Computed values

Cs2GeSe3 [C2/m, #12] was studied in r²SCAN+rVV10, where its mean atomic volume equals 37 Å3/atom.
SrAu [Pnma, #62] was studied in PBEsol, where its mean atomic volume equals 28 Å3/atom. Experimentally, SrAu (P21/m) has a volume of 29.10 Å³/atom (diffraction).
Within PBEsol, BaBeP [P-6m2, #187] is found to have a mean atomic volume of 21 Å3/atom.
LiY2Pb6 [Fm-3m, #225] was studied in r2SCAN, where its mean atomic volume equals 28 Å3/atom.
CsSn2Br5 [Ima2, #46] was studied in r²SCAN+rVV10, where its mean atomic volume equals 34 Å3/atom. In experiments on CsSn2Br5 (I4/mcm), the volume is 34.36 Å³/atom (diffraction).
chalcopyrite-type ZnSiP2 was studied in r²SCAN+rVV10, where its mean atomic volume equals 19 Å3/atom.
RbKI2O4F4 [P21] was studied in r²SCAN+rVV10, where its mean atomic volume equals 17 Å3/atom.
Within PBE0, α-NaOH [Cmcm] is found to have a mean atomic volume of 11 Å3/atom. Experimentally, NaOH (P21/m) has a volume of 10.98 Å³/atom (diffraction).
Within r2SCAN, LuAlF6 [P21/c, #14] is found to have a mean atomic volume of 14 Å3/atom.
Within r²SCAN+rVV10, brucite Mg(OH)2 [P-3m1, #164] is found to have a mean atomic volume of 8 Å3/atom. Experiment gives Mg(OH)2 (P-3m1) a volume of 8.15 Å³/atom (diffraction).
Ba7PbCl16 [Fm-3m, #225] was studied in PBEsol, where its mean atomic volume equals 31 Å3/atom.
Within HSE06, LiSiBO4 [I-4, #82] is found to have a mean atomic volume of 9 Å3/atom. In experiments on it, the volume is 9.29 Å³/atom (diffraction).
Within r²SCAN+rVV10, PbThTe [P4/nmm, #129] is found to have a mean atomic volume of 30 Å3/atom.
Within r2SCAN, Lu2Cu2SeS3 [P3m1, #156] is found to have a mean atomic volume of 20 Å3/atom.
Ac3GaO6 [Cmc21] was studied in r2SCAN, where its mean atomic volume equals 17 Å3/atom.
PbI2 [Pnma, #62] was studied in r²SCAN+rVV10, where its mean atomic volume equals 38 Å3/atom. In experiments on PbI2 (R-3m), the volume is 41.84 Å³/atom (diffraction).